Simulation summary

[HSE06] monoclinic WPSe5 [C2/c]: V/N = 25 A^3/atom
[HSE06+D3] triclinic C20H16Br2 [P-1], at 3 GPa: V/N = 9 A^3/atom [measured: C20H16Br2 (P-1) at ambient pressure: volume 10.60 Å³/atom (133 K, diffraction)]
[r2SCAN+rVV10] triclinic MnZnF4 [P-1] (remark: not the ground state): V/N = 12 A^3/atom
[MACE-MPA-0 (machine-learned potential)] Ir4Ni3Ga [I4/mmm]: V/N = 13 A^3/atom
[rev-vdW-DF2] Nb3VSe10 [Pm]: V/N = 26 A^3/atom
[TPSS] bcc elemental chromium, -0.5% biaxial strain in the (001) plane: V/N = 11 A^3/atom [measured: unstrained Cr (Im-3m): volume 11.99 Å³/atom (diffraction)]
[PBEsol] tetragonal HfW3N2 [P4mm]: V/N = 12 A^3/atom
[PET-MAD-S 1.6 (machine-learned potential)] AlTa2W8 [C2/m]: V/N = 16 A^3/atom
[PBEsol] monoclinic Ti5Co2 [C2/c], +2% uniaxial strain along [010]: V/N = 15 A^3/atom
[SOGGA] triclinic Li4MnVP3O12 [P1]: V/N = 11 A^3/atom
[vdW-DF] cubic TiCo [Pm-3m], -2.4% uniaxial strain along [111]: V/N = 14 A^3/atom
[SevenNet-l3i5 (machine-learned potential)] tetragonal ScPd6Sb [P4/mmm]: V/N = 16 A^3/atom
[HSE03] cubic RbVN2 [Fd-3m]: V/N = 17 A^3/atom
[r2SCAN+rVV10] monoclinic C4H3OsO4P [Cc]: V/N = 14 A^3/atom
[PBEsol] tetragonal Pd6SiSb [P4/mmm]: V/N = 15 A^3/atom
[r2SCAN] cubic Ba2UCoO6 [Fm-3m]: V/N = 15 A^3/atom
[WC] tetragonal CuNb2Sb3 [P-4m2]: V/N = 19 A^3/atom
[r2SCAN] Rb2CuAuC4 [P4/mmm]: V/N = 26 A^3/atom
[PBEsol] tetragonal CuScTe2 [I-42d]: V/N = 29 A^3/atom
[SevenNet-0 (machine-learned potential)] tetragonal FeNiAl2 [P4/mmm]: V/N = 12 A^3/atom
[r2SCAN] eta-AuSn4 [Ccce], +1.2% uniaxial strain along [100]: V/N = 26 A^3/atom [measured: unstrained AuSn4 (Aea2): volume 24.84 Å³/atom (diffraction)]
[PBEsol] Mn2Rh3Sb [P-3m1], +1.5% biaxial strain in the (0001) plane: V/N = 15 A^3/atom
[r2SCAN] monoclinic RuBi2O6 [C2/m], +1.6% biaxial strain in the (100) plane: V/N = 13 A^3/atom
[PBEsol] orthorhombic Hf5ZrC2P2 [Amm2], +1.5% biaxial strain in the (100) plane: V/N = 16 A^3/atom